{"formula": "TaRhGe", "sg": "F-43m", "xc": "MS-PBEl", "electron effective mass [electron masses]": 0.25}
{"formula": "In4SiGe3O14", "sg": "R-3m", "xc": "r2SCAN+D3(BJ)", "computed band gap [eV]": 2.19}
{"formula": "AlBNP", "sg": "Pmc21", "case": "+2% biaxial strain in the (001) plane", "xc": "PET-OMat-S (machine-learned potential)", "energy relative to the unstrained cell [meV/atom]": 9.061, "mean in-plane stress, positive in tension [GPa]": 5.920}
{"formula": "SnPt5", "sg": "P-62m", "xc": "optB86b-vdW", "formation energy [eV per atom]": -0.21}
{"formula": "In4ZnCdO8", "sg": "R3m", "case": "-0.8% biaxial strain in the (0001) plane", "xc": "M08-SO", "computed smallest direct gap [eV]": 4.849}
{"formula": "Co4N", "sg": "Pm-3m", "case": "-1% uniaxial strain along [111]", "xc": "WC", "density of states within about 0.2 eV of the Fermi level [states/eV per atom]": 1.355, "spin polarisation near the Fermi level [%]": -79.62, "largest spin moment on one atom [μB]": 1.911, "experiment": "Co4N (Pm-3m): ordered moment = 1.75 μB (film, for Co, 17 K, polarised neutron reflectivity at 0.5 T)"}
{"formula": "PbCuSr2Te4", "sg": "P2/m", "xc": "PBEsol", "elastic Debye temperature [K]": 174.7}
{"formula": "Li2BaSrSb2", "sg": "P-4m2", "xc": "SevenNet-l3i5 (machine-learned potential)", "remark": "doubtful: the cell is unstable against strain in DFT", "bulk modulus [GPa]": 29}
{"formula": "RhSn2", "sg": "I4/mcm", "xc": "PBEsol", "remark": "without LO-TO splitting", "highest zone-center phonon [cm⁻¹]": 233}
{"formula": "YPdHgGe2", "sg": "F222", "xc": "PBEsol", "volume [Å³ per atom]": 19.3}
{"formula": "LiGaSeS", "sg": "I212121", "xc": "r2SCAN+D4", "mean electronic relative permittivity": 4.989, "long-wavelength refractive index (mean over directions)": 2.234}
{"formula": "RbPtO6I", "sg": "P312", "xc": "LDA", "remark": "doubtful: it includes the strain energy of another functional's geometry", "formation energy [eV per atom]": -0.99}
{"formula": "PbRb2O3", "sg": "Cmc21", "case": "on the lattice of Cs2PbO3", "xc": "HSE06", "computed smallest direct gap [eV]": 2.544}
{"formula": "Sb4AlNAs4", "sg": "I-4", "xc": "PBEsol", "remark": "without LO-TO splitting", "highest zone-center phonon [cm⁻¹]": 380}
{"formula": "MnCa2TeO6", "sg": "Fm-3m", "xc": "HSE12", "remark": "not the ground state", "volume [Å³ per atom]": 12.4}
{"formula": "Tl2LaAcSe2S2", "sg": "P2/m", "xc": "HSE06", "mean distance from Se to its 6 nearest neighbours [Å]": 3.186, "mean distance from S to its 6 nearest neighbours [Å]": 3.197}